Simulation summary

Task: estimate the GGA-PBE result for Ga4P2AsSb (space group #160).
Answer: bulk modulus 61 GPa

In the lab, ZnO (wurtzite (B4), P63mc) shows a bulk modulus of 136 GPa (powder, 300 K, high-pressure XRD).
Q: What does r²SCAN give for zinc blende ZnO?
A: The bulk modulus is 149 GPa.

In experiments on Pt (Fm-3m), the bulk modulus is 277 GPa (isothermal).
Task: estimate the GGA-PBE result for face-centered cubic platinum.
Answer: bulk modulus 250 GPa

Q: What does GGA-PBEsol give for Ga2PAs (space group #156) (constrained to the Al2PAs lattice)?
A: The bulk modulus is 72 GPa.

Task: estimate the SevenNet-0 (machine-learned potential) result for MgZnSn2O6 (space group #146).
Answer: bulk modulus 143 GPa

Q: What does GGA-PBE give for CaTaO3 (space group Pm-3m)?
A: The bulk modulus is 188 GPa.

Q: What does SevenNet-0 (machine-learned potential) give for TaRuO4 (space group #31)?
A: The bulk modulus is 207 GPa.

Q: What does GGA-PBE give for yttrium nitride (space group #225) (constrained to the InN lattice)?
A: The bulk modulus is 265 GPa.